crystal, space group, case, functional, remark, calculated band gap [eV], experiment
ordered Hf0.25Zr0.75O2, "R-3m, No. 166", -, DFT (LDA), -, 3.3, -
Ba2LaNbO6, Fm-3m, on the lattice of Ba2YNbO6, HSE06@PBE, -, 4.9, -
BaO6PbSn2, "Pmm2, No. 25", -, revPBE, -, 1.1, -
PbSn4Te5, "I4/mmm, No. 139", "+3% uniaxial strain along [100], other dimensions held", DFT-PBE, doubtful: the gap is so narrow that the bands may be crossed or inverted, 0.1, -
GePtSSe, "P4mm, No. 99", -, revPBE, -, 0.0, -
Ge2PBr, -, "sheet, -1.2% uniaxial strain along a shortest lattice vector", HSE06@PBE, -, 1.7, -
cubic BAs, F-43m, -, DFT-r2SCAN, -, 1.4, band gap 1.82 eV (zincblende)
AlO4Ta, "C2/m, No. 12", -, DFT (LDA), -, 3.9, -
Li2TaNbO6, R3, -, LAK, -, 4.1, -
Ga2NiTa, "I4/mmm, No. 139", -, PW91, -, 0.0, -
HfTiO4, Cmmm, on the lattice of GeTiO4, WC, -, 2.4, "HfTiO4 (orthorhombic, Pbcn): optical gap 3.42 eV (nanostructure, nanocrystalline sputtered film, allowed indirect transition, optical transmission)"
LaO3Sc, "P3m1, No. 156", at 3 GPa, GW (G₀W₀@PBE), "doubtful: the step to a band edge, which was taken from another method's bands, may not hold here", 5.4, LaO3Sc (Pnma) at ambient pressure: band gap 6.0 eV (onset of optical conductivity)